{"formula": "cubic GaLiK2F6", "sg": "Fm-3m", "case": "at 2.5 GPa", "xc": "PBEsol+D3(BJ)", "remark": "doubtful", "hole effective mass (harmonic mean over directions) [m_e]": 2.567}
{"formula": "tetragonal AlGaZnS4", "sg": "I-4", "case": "biaxial ε∥ = -2.4%, (001) plane", "xc": "r2SCAN+rVV10", "remark": "doubtful", "hole effective mass (harmonic mean over directions) [m_e]": 0.579}
{"formula": "orthorhombic CBr2S4", "sg": "Pna21", "xc": "r2SCAN+rVV10", "hole effective mass (harmonic mean over directions) [m_e]": 1.933}
{"formula": "SiS2", "sg": "I4/mcm", "xc": "r2SCAN+D3(BJ)", "hole effective mass (harmonic mean over directions) [m_e]": 1.750}
{"formula": "triclinic V2Mg2O7", "sg": "P-1", "case": "-1% [010] uniaxial strain", "xc": "r2SCAN+rVV10", "remark": "doubtful: the cell isn't fully relaxed", "hole effective mass (harmonic mean over directions) [m_e]": 2.500, "E_strain [meV/atom]": 0.458, "uniaxial stress (+ tensile, − compressive) [GPa]": -1.020}
{"formula": "orthorhombic CuKS", "sg": "Cmcm", "xc": "BLYP", "hole effective mass (harmonic mean over directions) [m_e]": 0.305}
{"formula": "SiP2O7", "sg": "P63/m", "case": "+1% biaxial strain in the (0001) plane", "xc": "DFT (PBEsol)", "remark": "doubtful", "hole effective mass (harmonic mean over directions) [m_e]": 1.834}
{"formula": "Y2Si2O7", "sg": "Fd-3m", "case": "+0.5% uniaxial strain along [110]", "xc": "mTASK", "remark": "doubtful", "hole effective mass (harmonic mean over directions) [m_e]": 1.570}
{"formula": "rhombohedral Ag3Na3As2", "sg": "R-3m", "xc": "DFT (r2SCAN)", "hole effective mass (harmonic mean over directions) [m_e]": 0.291, "median optical transition energy [eV]": 2.592}
{"formula": "Cs2SI2Br4", "sg": "I4/mmm", "xc": "WC", "remark": "doubtful", "hole effective mass (harmonic mean over directions) [m_e]": 1.006}
{"formula": "monoclinic Cd3S2Te", "sg": "Cm", "xc": "DFT (PBEsol)", "hole effective mass (harmonic mean over directions) [m_e]": 0.193}
{"formula": "orthorhombic ordered BaPdSe0.5S1.5", "sg": "Ima2", "xc": "DFT (r2SCAN)", "remark": "doubtful", "hole effective mass (harmonic mean over directions) [m_e]": 1.227}
{"formula": "orthorhombic AuS2Cl", "sg": "C2221", "case": "uniaxial ε_[100] = +1%, ε⊥ = 0", "xc": "TASK", "hole effective mass (harmonic mean over directions) [m_e]": 1.486}
{"formula": "2H-AlCuO2", "sg": "P63/mmc", "case": "+2.4% [11-20] uniaxial strain", "xc": "DFT-LDA", "remark": "doubtful", "hole effective mass (harmonic mean over directions) [m_e]": 5.771, "measured": "unstrained AlCuO2 (delafossite 3R, R-3m): hole mass = 0.9 m_e (single crystal, in the basal plane, 300 K, ARPES)"}
{"formula": "ordered W0.5Mo0.5S1.5Te0.5", "case": "sheet, biaxial in-plane strain ε = +0.8%", "xc": "optB88-vdW", "hole effective mass (harmonic mean over directions) [m_e]": 2.551}
{"formula": "MgZn7O8", "sg": "Cm", "case": "-0.8% biaxial strain in the (100) plane", "xc": "DFT (r2SCAN)", "hole effective mass (harmonic mean over directions) [m_e]": 0.720, "E_strain [meV/atom]": 0.863, "average in-plane stress (tensile positive) [GPa]": -1.414}
{"formula": "rhombohedral CaBr2", "sg": "R-3m", "case": "in the SrBr2 lattice", "xc": "DFT-LDA", "hole effective mass (harmonic mean over directions) [m_e]": 1.099}
{"formula": "monoclinic C20H14S2", "sg": "P21/c", "case": "at 3 GPa", "xc": "r2SCAN+D3(BJ)", "hole effective mass (harmonic mean over directions) [m_e]": 1.440}
{"formula": "cubic HgCaRb2F6", "sg": "Fm-3m", "xc": "DFT (PBEsol)", "remark": "doubtful", "hole effective mass (harmonic mean over directions) [m_e]": 1.557}
{"formula": "orthorhombic TiHfMgO5", "sg": "Cmc21", "case": "biaxial ε∥ = +0.8%, (001) plane", "xc": "DFT (r2SCAN)", "hole effective mass (harmonic mean over directions) [m_e]": 1.062, "E_strain [meV/atom]": 1.625, "average in-plane stress (tensile positive) [GPa]": 2.944}
{"formula": "rhombohedral ordered Rb2.5Li0.5Sb0.5As0.5", "sg": "R3m", "xc": "DFT (PBEsol)", "hole effective mass (harmonic mean over directions) [m_e]": 1.190}
{"formula": "triclinic ordered Pb2CdO2Br0.5Cl1.5", "sg": "P1", "case": "biaxial ε∥ = +1.5%, (010) plane", "xc": "rVV10", "hole effective mass (harmonic mean over directions) [m_e]": 1.433, "E_strain [meV/atom]": 2.348, "average in-plane stress (tensile positive) [GPa]": 1.119}
{"formula": "rhombohedral ordered Na0.8Li0.2I", "sg": "R-3m", "xc": "DFT (r2SCAN)", "hole effective mass (harmonic mean over directions) [m_e]": 0.874}
{"formula": "cyclododecasulfur (S)", "case": "at 4.5 GPa", "xc": "r2SCAN+D3(BJ)", "hole effective mass (harmonic mean over directions) [m_e]": 0.994}